* scheelite-type ScVO4 [I41/a], Te substituting for Sc, 1 in 10: DD-r2SCANH M_tot per cell 1 Bohr magnetons
* Cu2LaNi [P-1, No. 2]: AM05 DOS near E_F (about ±0.2 eV) 0.577 states/eV per atom
* AgBr6Cs2Cu [I4/mmm, No. 139]: MACE-MPA-0 (machine-learned potential) V/N 34.0 Å^3/atom
* CeIn5Ir [P4/mmm, No. 123]: PBEsol lattice parameter a 4.650 Å, c-axis lattice parameter 7.400 Å [measured: a = 4.668, c = 7.515 Å (powder X-ray diffraction)]
* In3Ir2TiZr2(010) surface [Amm2, No. 38], slab thickness = 12.9 Å: r2SCAN DOS near E_F (about ±0.2 eV) 0.569 states/eV per atom
* SrLa2Ag2Al7 [C2/m], Cd substituting for Ag, 1 in 6: PBEsol DOS near E_F (about ±0.4 eV) 0.424 states/eV per atom
* CaCu3Mg3(0001) surface [P63/m, No. 176], slab thickness = 8.4 Å: r2SCAN+D3(BJ)-ATM electron work function 3.52 eV
* Li3In2 [R-3m], (10-11) surface, 3.9 Å film: r2SCAN (remark: doubtful) electron work function 2.78 eV
* Al2SSe2 [I41md], neutral Al vacancy, 30-atom cell: rev-vdW-DF2 calculated largest E_g near the Fermi energy 1.452 eV, calculated E_LUMO − E_HOMO 0.000 eV
* LaCu2GeSi [I4mm], In substituting for Si, 1 in 5: r2SCAN substitution energy 0.71 eV
* Al2Mg3Se6 [R3, No. 146], neutral Al antisite on the Mg site (Al_Mg), cell size N_atoms = 33: rSCAN M_tot per cell 1 Bohr magnetons, maximum spin magnetic moment on a single atom 0.172 Bohr magnetons
* PbS2Sn, slab cut parallel to the (10-10) plane, approx. thickness: 8 Å, orientation: {211} (parent cubic basis), substitution: Sr for outermost Pb: r2SCAN E_vac − E_CBM 2.71 eV